| compound | space group | case | method | remark | result | lab value |
|---|---|---|---|---|---|---|
| orthorhombic ZnNi5Fe4 | Pmmm, No. 47 | (110) slab | r2SCAN meta-GGA | - | WF 4.8 eV | - |
| inverse spinel dizinc stannate | P4_122, No. 91 | - | r2SCAN meta-GGA | - | ε∞ (r2SCAN) 4.09 | Zn2SnO4 (Fd-3m): electronic permittivity = 4.06 (film, optical reflectance) |
| orthorhombic Al4CoMg | Pmma, No. 51 | - | r2SCAN meta-GGA | - | volume 16 Å³/atom | - |
| orthorhombic NbHfC | Pnma, No. 62 | - | r2SCAN meta-GGA | - | E_f -0.6 eV atom⁻¹ | - |
| orthorhombic CuCoCe2Ge4 | Amm2, No. 38 | (113) slab | RPBE | on the Co side of (113), C next to Ce and Co, O to Ce, Co and Ge | final-state energy EFS for CO2 dissociation (adjacent fragments, RPBE) -0.40 eV | - |
| AgInTe2 | I-42d | - | HSEsol | - | calculated band gap 1.0 eV | band gap = 1.0 eV (bulk) |
| 10H-SiC | P3m1 | - | r2SCAN+rVV10 | - | net magnetization 0.0 μB per atom | - |
| La3Bi2Te | Immm | - | r2SCAN+rVV10 | - | calculated band gap 0.0 eV | - |
| orthorhombic Cu2PrSi | Cmcm, No. 63 | - | r2SCAN meta-GGA | - | mass per unit volume 6.77 g/cm3; energy relative to the most stable decomposition products 47 meV/atom; total density of states (TDOS) at EF 0.46 per eV per atom | - |
| cubic Rh3La4 | I-43d, No. 220 | - | r2SCAN+rVV10 | - | shear elastic modulus 19 GPa; elastic modulus (E) 52 GPa | - |
| rhombohedral PrNaSe2 | R-3m, No. 166 | C interstitial (C(i)) | r2SCAN+rVV10 | 4f moments left out | interstitial carbon binding energy -4.60 eV; volume change on inserting one C atom 13.8 Å^3; change in the cell's net magnetic moment due to a single carbon interstitial 2 μ_B | - |
| tetragonal CdCuZr | P4/nmm, No. 129 | - | r2SCAN meta-GGA | - | shear elastic modulus 35 GPa; elastic modulus (E) 94 GPa | - |
| rhombohedral Zr4O | R-3, No. 148 | (10-10) slab | r2SCAN+rVV10 | - | WF 3.1 eV | - |
| hexagonal ThCsSe2 | P6_3/mmc, No. 194 | (10-12) slab | r2SCAN+rVV10 | - | WF 2.5 eV | - |
| tetragonal La2CaSb2 | P4/mbm, No. 127 | - | r2SCAN meta-GGA | - | mean E_vac for a set of vacancies 1.76 eV | - |
| tetragonal Al2AuTi | P4/mmm, No. 123 | (212) slab | r2SCAN meta-GGA | - | specific surface energy 1.8 J m-2 | - |